Calculated properties

Ba2Sr6Ca (C2/m), (100) facet, 18.7 Å thick
functional: DFT (PBEsol)
electron work function: 2.5 eV

WNbCr2C3 (Cm)
functional: r2SCAN meta-GGA
remark: doubtful
net magnetization: 0.1 μB/atom

SrGa2O4 (I-42d), neutral Sr interstitial, 28-atom cell, from the pure elements
functional: MACE-MPA-0 (machine-learned potential)
E_form: 2.1 eV

Ti3Ta2Ge3 (P63/mcm)
functional: DFT-LDA
electronic density of states near the Fermi level (within about 0.4 eV): 0.748 states/eV per atom

Ca2Ag (P-62m), (10-10) facet, 21.2 Å thick
functional: HSE06 hybrid DFT
remark: doubtful
electronic density of states near the Fermi level (within about 0.2 eV): 0.639 states/eV per atom

Zr5Pb3Se (P63/mcm), neutral Zr-on-Pb antisite, 36-atom cell
functional: r2SCAN+SOC
electronic density of states near the Fermi level (within about 0.4 eV): 0.536 states/eV per atom

Mg3Nb6O11 (P-3m1), magnesium-site copper (4-fold site), substitution level 1/6
functional: optB88-vdW
remark: doubtful
net spin magnetization integrated over the cell: 0.014 μB
largest local magnetic moment (spin contribution): 0.003 μB

Ga2Al2N3As (P1)
functional: HSE06 hybrid DFT
electronic density of states near the Fermi level (within about 0.4 eV): 0.031 states/eV per atom

Ir3Co11 (P-6m2)
functional: MACE-MPA-0 (machine-learned potential)
E_form: 0.0 eV atom⁻¹

Al4Te3SSe2 (Cm)
functional: r2SCAN meta-GGA
E_form: -0.8 eV atom⁻¹

Ca2Pd9Sb4 (P-3m1), neutral palladium vacancy (next to 3 Ca, 5 Pd and 3 Sb), supercell size: 45 atoms
functional: DFT (PBEsol)
electronic density of states near the Fermi level (within about 0.4 eV): 0.480 states/eV per atom

Sr2Au4InGa3 (P-4m2), neutral Au vacancy (site 1 of 3), 30-atom cell
functional: HSE06 hybrid DFT
electronic density of states near the Fermi level (within about 0.4 eV): 0.391 states/eV per atom

Fr2NiCl6 (Fm-3m)
functional: EV93
signed birefringence (n_ε − n_ω): 0.000

Mg2MnPd3 (P-3m1)
functional: DFT (PBEsol)
remark: not the ground state
length of lattice vector a: 4.401 Å
c-axis length: 10.78 Å

LaYRu4 (F-43m), ruthenium-site platinum, substitution level 1/16
functional: r2SCAN meta-GGA
electronic density of states near the Fermi level (within about 0.4 eV): 1.146 states/eV per atom

AlB2-type TiB2 (P6/mmm), Pt substituting for Ti, 1 in 8
functional: DFT (PBEsol)
electronic density of states near the Fermi level (within about 0.4 eV): 0.200 states/eV per atom

Ca2Pd3AuSi4 (P-4m2), neutral palladium vacancy (site 3 of 3), vs. pure elements, 40 atoms/cell
functional: vdW-DF3-opt1
remark: doubtful: it includes the strain energy of another functional's geometry
E_form: 1.8 eV

Ca5MgGa2 (Fmmm), calcium-site strontium (14-fold site), substitution level 1/20
functional: HSE06 hybrid DFT
electronic density of states near the Fermi level (within about 0.4 eV): 0.671 states/eV per atom

HgZn5S4Se2 (P1), neutral S vacancy (site 4 of 4), 24-atom cell
functional: HSE06 hybrid DFT
calculated largest E_g near the Fermi energy: 2.110 eV
calculated energy gap between occupied and unoccupied states: 2.110 eV

HfZrSn (P4/nmm), (100) surface, 10.2 Å film
functional: DFT (PBEsol)
electron work function: 4.0 eV

ScIn2N3 (P3m1)
functional: DFT (PBEsol)
electron effective mass: 0.13 m₀

LiSrSb (P4/nmm)
functional: DFT (PBEsol)
volume per atom: 27 A^3/atom
measured: LiSrSb (Pnma): volume = 27.29 Å³/atom (diffraction)

La2Au3 (I4/mmm), In substituting for Au (next to 6 Au and 8 La), 1 in 15
functional: BLYP
electronic density of states near the Fermi level (within about 0.4 eV): 0.634 states/eV per atom

monoclinic YNbO4, yttrium-site indium, substitution level 1/4
functional: DFT (PBEsol)
length of lattice vector a: 6.991 Å
lattice parameter b: 10.89 Å
c-axis length: 5.040 Å
mean dopant–neighbour distance over the 8 closest atoms: 2.302 Å
relative change in mean atomic volume: -1.227 %